Within LDA, Zr2ZnAl in P4/mmm is found to have a lowest Γ-point phonon frequency excluding acoustic modes (imaginary reported as negative) of 130.2 1/cm. Within r²SCAN, RbAgSiBr6 in P312 is found to have a theoretical Eg^dir of 1.922 eV. TiPtSn intermetallic in P6_3/mmc was studied in LAK, where its electronic DOS in a window of about ±0.2 eV centered on the Fermi energy equals 0.773 states/eV per atom. ZrSnTeS2Se in Cm was studied in HSE (remark: doubtful: it includes the strain energy of another functional's geometry), where its ΔHf equals -0.8 eV atom⁻¹. Within PBEsol+DMFT, Y2NiGa intermetallic in P4/mmm (on the lattice of Sc2NiGa) is found to have a largest local d moment surviving at long times in the paramagnet of 0.070 Bohr magnetons, a max. d-shell μ_inst of 1.017 Bohr magnetons and a QP mass enhancement of 1.091. Within LDA, cubic double perovskite strontium aluminum niobate (+3.6% uniaxial strain along [111]) is found to have a conduction-band effective mass of 0.86 m₀. Within r²SCAN, FePt3Cd2 intermetallic in P4/mmm is found to have an average volume per atom of 16 Å3/atom. Within TASK, alpha-La2WO6 (-2.25% biaxial strain in the (001) plane, other dimensions held) (remark: doubtful) is found to have a conduction-band effective mass of 1.87 m₀. BeCdZnSe3 in Imm2 (-3.6% uniaxial strain along [010], other dimensions held) was studied in DD-r2SCANH, where its theoretical Eg^dir equals 2.679 eV. Within rSCAN, MgAgAs-type TiPtGe (+0.75% uniaxial strain along [110]) is found to have a hole eff. mass (directional harmonic avg.) of 0.637 m₀, a strain energy per atom of 0.516 meV atom⁻¹ and a σ_uniaxial (tensile > 0) of 1.393 GPa. sodium lithium zinc oxide (NaLiZnO2) in P3m1 (-2.4% uniaxial strain along [0001]) was studied in LDA, where its hole eff. mass (directional harmonic avg.) equals 1.034 m₀, its strain energy per atom equals 2.486 meV atom⁻¹ and its σ_uniaxial (tensile > 0) equals -2.786 GPa. magnesium lead mercury telluride (MgPbHg2Te4) in I-42m was studied in PET-MAD-S 1.6+D3(BJ) (machine-learned potential), where its average volume per atom equals 37 Å3/atom. HfTaW6S12Se4 in Imm2 (at 1 GPa) was studied in r2SCAN+D3(BJ), where its electronic DOS in a window of about ±0.4 eV centered on the Fermi energy equals 0.166 states/eV per atom. Within mBEEF, NpPd3 intermetallic in Pm-3m is found to have an electronic DOS in a window of about ±0.4 eV centered on the Fermi energy of 0.708 states/eV per atom and a highest spin moment of any atom of 3.339 Bohr magnetons. Measurements on it find an ordered moment of 2 μB (for Np, neutron diffraction). Nb8AlCr3Mo4 intermetallic in Pm-3m was studied in MACE-MPA-0 (machine-learned potential), where its ΔHf equals 0.0 eV atom⁻¹. Within GGA-PBEsol, Cu2AuIn intermetallic in P4/mmm is found to have a K0 of 137 GPa.